{"formula": "Y₄MgZnSe₈", "sg": "F4̄3m", "case": "at 1 GPa", "xc": "PBE0@PBE", "calculated minimum direct band gap [eV]": 2.244}
{"formula": "GaAlBP3", "sg": "C2221", "xc": "DFT-PBE", "electron effective mass m* [m₀]": 0.34}
{"formula": "InAlNSb", "sg": "Cm", "xc": "DFT-PBE", "E_f [eV per atom]": 0.3}
{"formula": "W₂CrO₉", "sg": "Cmmm", "xc": "DFT-PBE", "density of states N(E) averaged over approximately E_F ± 0.4 eV [states/eV per atom]": 0.234, "VRH shear modulus G [GPa]": 107.1, "Young's modulus (Voigt–Reuss–Hill average) [GPa]": 265.0, "VRH Poisson's ratio": 0.237, "polycrystalline longitudinal elastic wave velocity v_l [km/s]": 7.612, "polycrystalline shear wave velocity [km/s]": 4.468}
{"formula": "HgZnS₂", "sg": "P6₃mc", "xc": "DFT-PBEsol", "directionally averaged hole effective mass (harmonic mean) [m₀]": 0.163, "VRH shear modulus G [GPa]": 22.23, "Young's modulus (Voigt–Reuss–Hill average) [GPa]": 60.04, "elastic modulus C11 [GPa]": 91.60, "elastic modulus C12 [GPa]": 51.56}
{"formula": "Cd₃Br₄Cl₂", "sg": "P1̄", "case": "-1.2% biaxial strain in the (100) plane", "xc": "r2SCAN+D3(BJ)", "volume per atom [Å3/atom]": 27}
{"formula": "4H-tin disulfide", "xc": "DFT (LDA)", "calculated bandgap [eV]": 0.9, "lab value": "band gap 2.22 eV (4-layer polytype, optical absorption)"}
{"formula": "Mg₂Zn₃O₅", "sg": "C2/m", "case": "+1.5% shear strain between [010] and [100]", "xc": "DFT-PBE", "remark": "doubtful", "directionally averaged hole effective mass (harmonic mean) [m₀]": 1.095}
{"formula": "Ga₃As₂Sb", "sg": "I4̄m2", "case": "on the lattice of Al3As2Sb", "xc": "DFT (r2SCAN)", "mean NN distance [Å]": 2.512, "average distance from the Ga site to its 4 nearest neighbors [Å]": 2.533}
{"formula": "TiSi₂C₂Sn", "sg": "P3m1", "xc": "rVV10", "calculated density [g/cc]": 4.650, "mean NN distance [Å]": 2.091, "cell length a [Å]": 3.129, "c-axis length [Å]": 10.39, "average first-shell bond length around the Ti site [Å]": 2.690}
{"formula": "Hf₃ZrSe₈", "case": "ultrathin sheet, +1.5% biaxial strain in its plane", "xc": "WC", "valence band maximum below the vacuum level [eV]": 5.7}
{"formula": "Sc₅InN₆", "sg": "C2/m", "xc": "DFT-PBEsol", "remark": "doubtful: it includes the strain energy of another functional's geometry", "E_f [eV per atom]": -1.7}
{"formula": "H2HgSnO4", "sg": "Pmc21", "xc": "DFT-PBE", "calculated minimum direct band gap [eV]": 0.364}
{"formula": "silicon carbide (SiC)", "sg": "R3̄m", "xc": "DFT-PBE", "VRH shear modulus G [GPa]": 160.7, "Young's modulus (Voigt–Reuss–Hill average) [GPa]": 376.4, "elastic modulus C11 [GPa]": 456.6, "elastic modulus C12 [GPa]": 73.39, "elastic modulus C13 [GPa]": 43.75, "lab value": "SiC (phase not stated): shear modulus 181 GPa (ceramic, 99.99% purity), Young's modulus 440 GPa (ceramic, highly dense)"}
{"formula": "MnFe₄Co₃", "sg": "Pm", "xc": "MEAM (force field)", "remark": "without LO-TO splitting", "top zone-centre optical mode [1/cm]": 311}
{"formula": "AuSn₃", "sg": "Pm3̄m", "xc": "PET-OMAD-S (machine-learned potential)", "elastic modulus C11 [GPa]": 60.64, "elastic modulus C12 [GPa]": 64.50, "elastic modulus C44 [GPa]": 12.52}